When LaMnFeCrN₄ [Pmm2] is calculated with r2SCAN+rVV10, the E_form is -0.82 eV/atom.
We ran r2SCAN+rVV10 on SrInRuO₅ [C2/c] and found that its theoretical electronic band gap is 1.25 eV.
When Ge₂Si₂Te₃ [R3̄m] is calculated with optB86b-vdW, the D_calc is 5.18 g/cm3, the E_compound − E_competing phases is 109 meV per atom and the N(EF) is 0.06 per eV per atom.
We ran r2SCAN+rVV10 on Mn₂HfSe₄ [P2/m] and found that its largest site-resolved magnetic moment is 4.30 μB, its saturation magnetization is 0.00 T and its energy gain of the FM state over the most stable alternative spin configuration is -190 meV per magnetic atom.
We ran r2SCAN meta-GGA on CaSiAs₂S₆ [P1] and found that its mean atomic volume is 25.6 Å³/atom.
We ran r2SCAN+rVV10 on LaAuS [R3̄m] and found that its total magnetic moment per atom is 0.00 μB per atom.
We ran r2SCAN+U on Co₄Fe₈V₃O₁₈(PO₄)₃ [C2] and found that its compression modulus is 136 GPa.
We ran r2SCAN+U+rVV10 on FeSb₂O₄ [P4₂/mbc] and found that its largest site-resolved magnetic moment is 3.46 μB, its saturation magnetization is 0.00 T and its energy gain of the FM state over the most stable alternative spin configuration is -17 meV per magnetic atom. Experiment gives it an ordered moment of 3.8 μB (for Fe, 4.2 K).
When Ni₃GaAs₃ [R3̄m] is calculated with r2SCAN+rVV10, the total magnetic moment per atom is 0.00 μB per atom.
When HfGe₄Bi₅ [Pm] is calculated with PET-MAD, harmonic, on a structure that the potential relaxed and DFT didn't, the frequency of the softest zone-centre optic mode with a machine-learning interatomic potential (negative when imaginary) is -14 cm^-1, the highest Γ-point phonon frequency without LO-TO splitting (machine-learning potential) is 295 cm^-1, the lowest cell-doubling zone-boundary phonon frequency (MLIP, imaginary modes shown as negative) is -14 cm^-1, the imaginary soft-mode frequency from an ML potential (most negative value, 0 if none) is -14 cm^-1 and the upper limit of the phonon spectrum predicted by an ML potential is 295 cm^-1.
When the (211) surface of Nb3Te [Pm-3n] is calculated with r2SCAN meta-GGA, the work function is 3.72 eV.
When Ti₃Nb₂Sb [C2/m] is calculated with r2SCAN meta-GGA, the mean atomic volume is 17.9 Å³/atom.
When Pb₃S [Pbcm] is calculated with r2SCAN+rVV10, the D_calc is 9.52 g/cm3, the E_compound − E_competing phases is 25 meV per atom, the cohesive energy is 3.41 eV/atom and the N(EF) is 0.28 per eV per atom.
When Y₂Ni₂S₅ [R3] is calculated with r2SCAN+rVV10, the mean atomic volume is 20.4 Å³/atom.
We ran r2SCAN meta-GGA on K₅TiWO₂F₁₁ [Cm] and found that its D_calc is 3.14 g/cm3 and its cohesive energy is 4.75 eV/atom.
When Ag₂Be₂SnS₅ [P2₁] is calculated with r2SCAN+rVV10, the theoretical minimum direct energy gap is 1.10 eV.
We ran r2SCAN+rVV10 on FeRuP3 [C2/m] and found that its largest site-resolved magnetic moment is 1.10 μB, its saturation magnetization is 0.00 T, its Fermi-level spin polarization magnitude is 0.00 % and its energy gain of the FM state over the most stable alternative spin configuration is -26 meV per magnetic atom.
We ran r2SCAN+U+rVV10 on NiIrCl₅ [C2/m] and found that its E_form is -0.81 eV/atom.
When AgScO₂ [R3̄m] is calculated with r2SCAN meta-GGA, the theoretical electronic band gap is 1.76 eV. Measurements on AgScO2 (R-3m) find an optical gap of 3.8 eV (powder, diffuse reflectance).
We ran r2SCAN+rVV10 on InSiS [R-3m] and found that its mean atomic volume is 24.4 Å³/atom.
When calcite-type NiCO₃ is calculated with r2SCAN+U, the D_calc is 4.38 g/cm3 and the E_compound − E_competing phases is -135 meV per atom. Measurements on it find a density of 4.3886 g/cm³ (calcite type, 299 K, X-ray).
We ran DFT (PBEsol) on zincblende MnN and found that its D_calc is 6.17 g/cm3 and its N(EF) is 0.31 per eV per atom.
When Mn8Si [P21/m] is calculated with r2SCAN meta-GGA, the largest site-resolved magnetic moment is 3.78 μB, the saturation magnetization is 0.11 T, the Fermi-level spin polarization magnitude is 34 % and the energy gain of the FM state over the most stable alternative spin configuration is -213 meV per magnetic atom.
When Mg₂(CH₂O₂N)(BO₃) [Ama2] is calculated with r2SCAN+rVV10, the D_calc is 1.78 g/cm3 and the E_compound − E_competing phases is 86 meV per atom.